First-principles data

Compound	Space group	System	experiment	Theory	Result
BiSb3Se4Te2	No. 1	substitutional tin on the antimony site (site 2 of 3), 1 in every 9 substituted	-	r2SCAN+D3(BJ)	a 4.124 angstrom; lattice constant b 7.175 angstrom; unit-cell parameter c 10.21 angstrom; average of the 3 shortest interatomic distances from the doping site 2.793 angstrom; relative variation of the volume per atom -0.815 %
LiUN2	I41/amd	Y substituting for U, 12.5% Y	-	DFT-PBEsol	a 4.331 angstrom; unit-cell parameter c 10.95 angstrom; average of the 6 shortest interatomic distances from the doping site 2.362 angstrom; relative variation of the volume per atom -0.217 %
ordered GaP0.75As0.25	No. 36	substitutional silicon on the arsenic site, 1 in every 4 substituted	-	DFT-r2SCAN	a 7.710 angstrom; lattice constant b 13.46 angstrom; unit-cell parameter c 6.411 angstrom; average of the 4 shortest interatomic distances from the doping site 2.382 angstrom; relative variation of the volume per atom -0.232 %
TiS3	P21/m	-	a = 4.948, b = 3.379, c = 8.748 Å (single crystal, single-crystal X-ray diffraction, on the paper's own axes)	r2SCAN+D3(BJ)	a 4.978 angstrom; lattice constant b 3.396 angstrom; unit-cell parameter c 8.782 angstrom